Formula	Symmetry	System	Method	Remark	Result	expt.
In3P2As	#156	In-site Cd (next to 3 As and 1 P), 1 in 12	DFT (PBE)	-	energy of substitution 0.78 eV	-
ordered PbS0.5Se0.5	#166	-	DFT (PBEsol)	-	computed E_gap (HOMO-LUMO) 0.149 eV	-
ordered Ge0.875Si0.125	#156	Si-site Mn, 1 in 4	PW91	doubtful: the moment doesn't fit the electron count, so bands are partly filled on this k-mesh	net μ_spin per cell 3.227 Bohr magnetons; maximum local spin moment 3.113 Bohr magnetons	-
MgZnSi2O6	#146	-	DFT (PBEsol)	doubtful	hole eff. mass (directional harmonic avg.) 2.140 mₑ	-
GeC	P-6m2	-	rSCAN	-	computed bandgap 1.62 eV	-
(11-20)-oriented MgAl2 surface	#164	5.9 Å film	DFT-LDA	-	work function φ 4.04 eV	-
SnGeS2Se2	Pm	-	r2SCAN+rVV10	doubtful: it includes the strain energy of another functional's geometry	formation energy -0.35 eV/atom	-
ordered Mg0.4Zn0.6O	#160	Zn-site Al (site 2 of 3), 1 in 9	DFT (PBE)	-	energy of substitution -2.55 eV	-
CdSbSe3	-	neutral missing Se atom in a sheet, 30-atom cell	PBE0@PBE	-	computed maximum gap around the Fermi energy 2.356 eV; computed E_gap (HOMO-LUMO) 2.356 eV	-
TaSi2	#153	-	DFT (PBEsol)	-	DOS near EF (about ±0.4 eV) 0.310 states/eV per atom	-
InGaSeTe	#156	-	DFT-LDA	-	formation energy -0.37 eV/atom	-
HfZr5N6	C2/m	-	PET-OMat-S (machine-learned potential)	-	B0 238 GPa	-
(0001)-oriented Rh2S3 surface	#167	7.9 Å film	DFT (PBE)	-	⟨dNN⟩ 2.286 Å; slab thickness between the outermost nuclei 6.605 Å; minimum nearest-neighbour distance 2.208 Å	-
HfZr2TiNbN5	Imm2	-	revTPSS	doubtful: it includes the strain energy of another functional's geometry	formation energy -1.68 eV/atom	-
(0001)-oriented α-Ti surface	#194	4.6 Å film	DFT-LDA	-	surface energy 2.12 J/m2	Ti (P63/mmc): mean surface energy = 1.7 J/m²
diamond (C)	-	(111) face, 8.2 Å film, hydrogen-capped	rSCAN	-	computed bandgap 3.15 eV	bulk C (diamond, Fd-3m): band gap = 5.6 eV (0 K)
CuSn3O4	#25	two-dimensional structure, 2 layers	PBE+D3+U	doubtful	work function φ 4.68 eV	-
ScSbTe3	-	sheet	DFT (PBE)	-	computed bandgap 1.05 eV	-
TaPbSe2	P-6m2	(11-20) surface, 7.0 Å film	DFT (PBEsol)	-	work function φ 4.37 eV	-
Fe3Co2Al	P4/mmm	neutral C interstitial, 24-atom cell	r2SCAN+rVV10	-	DOS near EF (about ±0.4 eV) 0.571 states/eV per atom; spin polarization P close to the Fermi level -50.04 %; net μ_spin per cell 43.54 Bohr magnetons; maximum local spin moment 2.901 Bohr magnetons	-
Cd3Zn3S5Te	P3m1	Cu substituting for Zn (site 1 of 3), 1 in 9	DFT (PBE)	-	a 4.083 Å; lattice parameter c 20.29 Å; average bond length at the dopant site (4 nearest neighbors) 2.393 Å; change in average atomic volume -0.784 %	-
(010)-oriented ordered PtGe0.5Si0.5 surface	#26	6.0 Å film	DFT (PBE)	-	DOS near EF (about ±0.2 eV) 0.540 states/eV per atom	-
ilmenite-type MnNiO3	-	-	DFT (PBE)	not the ground state	a 4.959 Å; lattice parameter c 13.66 Å	a = 4.905 Å (ilmenite, 298 K)
(100)-oriented PtCuAl4 surface	#97	6.1 Å film	DFT (r2SCAN)	doubtful: it includes the strain energy of another functional's geometry	surface energy 1.42 J/m2	-
(100)-oriented ordered CoGe0.5Si0.5 surface	#4	8.9 Å film	DFT-LDA	-	computed bandgap 0.00 eV	-
(100)-oriented Si3GeSn2 surface	#44	6.2 Å film, hydrogen-capped	revPBE	doubtful: it includes the strain energy of another functional's geometry	E_surf with the bulk solid and H2 molecules as reference states 0.246 J/m2	-
MgCd3HgTe5	#44	-	DFT (PBE)	-	formation energy -0.48 eV/atom	-
W2TeCrO12	Pm	-	DFT (PBE)	-	DOS near EF (about ±0.4 eV) 0.287 states/eV per atom	-
(11-20)-oriented Ti4InC2Sb surface	#187	8.0 Å film	DFT (PBE)	-	DOS near EF (about ±0.2 eV) 0.647 states/eV per atom	-
CsI3	#62	-	DFT-LDA	doubtful: it includes the strain energy of another functional's geometry	formation energy -1.22 eV/atom	formation enthalpy = -361.9 kJ/mol, or -0.9377 eV/atom (298.15 K, National Bureau of Standards evaluation of measurements)
(110)-oriented MoNiSi surface	#216	4.0 Å film	DFT (PBE)	doubtful	DOS near EF (about ±0.2 eV) 0.701 states/eV per atom	-
ordered Sn0.2Si0.8C	#119	C-site N (site 1 of 3), 1 in 25	PET-MAD-S 1.6 (machine-learned potential)	-	energy of substitution -1.25 eV	-